Simulation summary

We ran vdW-DF3-opt1 on tetragonal Cu₂AlBSe₄ (I-4) (ε_[001] = -3%, uniaxial) and found that its V/N is 19 A^3/atom.
When trigonal Nb₃Ge₂Sn (P3m1) is calculated with PBEsol, the V/N is 21 A^3/atom.
We ran HSE06 on monoclinic In₂Al₂N₃Sb (Pm) ((100)-plane biaxial strain: +1.5%) and found that its V/N is 17 A^3/atom.
When zinc-blende CdTe (F-43m) is calculated with PBEsol, the V/N is 34 A^3/atom. In experiments on it, the volume is 34.01 Å³/atom (diffraction).
We ran MACE-MPA-0 (machine-learned potential) on Pb3SnS4 (P4/mmm) and found that its V/N is 27 A^3/atom.
When rhombohedral ordered SrS₀.₂₅Se₀.₇₅ (R-3m) is calculated with r2SCAN, the V/N is 30 A^3/atom.
When rhombohedral ordered CdSe₀.₅Te₀.₅ (R3m) (ε_[0001] = +1%, uniaxial) is calculated with bond-order (force field), the V/N is 31 A^3/atom.
We ran PBEsol on rhombohedral ordered Sn₀.₄Si₀.₂Ge₀.₄ (R3m) (at p = 2 GPa) and found that its V/N is 26 A^3/atom.
When cubic platinum gold arsenide Pt₆AuAs (Fm-3m) is calculated with PET-OMat-S (machine-learned potential), the V/N is 16 A^3/atom.
We ran LDA on orthorhombic intermetallic Mo₃Al (Immm) and found that its V/N is 15 A^3/atom.
When monoclinic ordered ZnSe₀.₂₅S₀.₅Te₀.₂₅ (Cm) is calculated with Stillinger-Weber (force field), the V/N is 23 A^3/atom.
When orthorhombic Ga₃BP₃Sb (Amm2) is calculated with MACE-MPA-0 (machine-learned potential), the V/N is 20 A^3/atom.